Task: estimate the r²SCAN+D4 result for Al [Fm-3m].
Answer: V/N 15.7 Å³ per atom
Experimentally, it has a volume of 16.60 Å³/atom (diffraction).

Q: What does B3LYP give for CeB4 (cerium tetraboride) [P4/mbm, tetragonal]?
A: The formation energy from the elements is -0.58 eV atom⁻¹.

Q: What does vdW-DF-cx give for InP (indium(III) phosphide)?
A: The V/N is 25.6 Å³ per atom.
Experiment gives it a volume of 25.27 Å³/atom (diffraction).

Task: estimate the r2SCAN result for B20 osmium monosilicide.
Answer: formation energy from the elements -0.38 eV atom⁻¹
Measurements on OsSi (P213) find a formation enthalpy of -65.2 kJ/mol (298 K).

Task: estimate the HSE06 result for VCuRb2S4 [Fddd, orthorhombic] (lattice parameters and atomic positions from r2SCAN+rVV10).
Answer: computed electronic band gap 2.32 eV

Q: What does revPBE+D3 give for α-niobium dioxide [I41/a, tetragonal]?
A: The formation energy from the elements is -2.40 eV atom⁻¹.
In experiments on NbO2 (I41/a), the formation enthalpy is -796.2 kJ/mol, or -2.751 eV/atom (298 K).

Task: estimate the PBE0 result for Re2P [Pnma, orthorhombic].
Answer: polycrystalline shear modulus G 220 GPa, polycrystalline Young's modulus E 543 GPa, Poisson coefficient ν in the isotropic approximation 0.235, elastic stiffness constant C11 746 GPa, elastic stiffness constant C12 212 GPa and elastic stiffness constant C13 217 GPa

Task: estimate the PBE0 result for Sn3HgCs2S8 [P212121, orthorhombic].
Answer: computed lowest direct bandgap 3.62 eV
When Sn3HgCs2S8 (P212121) is measured, the band gap is 2.72 eV (orthorhombic).

Q: What does RPBE give for Mn3Sm2Sb4S12 [C2/m, monoclinic] (remark: in its own antiferromagnetic order; 4f moments left out)?
A: The net magnetization is 0.00 μ_B/atom.

Q: What does r2SCAN give for α-dibismuth trimolybdenum dodecaoxide?
A: The E_coh is 5.15 eV atom⁻¹.

Task: estimate the r²SCAN+D3 result for BIBO (BiBO).
Answer: computed electronic band gap 4.36 eV
In the lab, it shows a band gap of 4.55 eV (single crystal).

Q: What does HSE06+D3 give for ErPO4 (erbium orthophosphate) [I41/amd, tetragonal] (remark: the highest polar mode's)?
A: The TO phonon wavenumber at the Brillouin zone centre is 1096 cm^-1.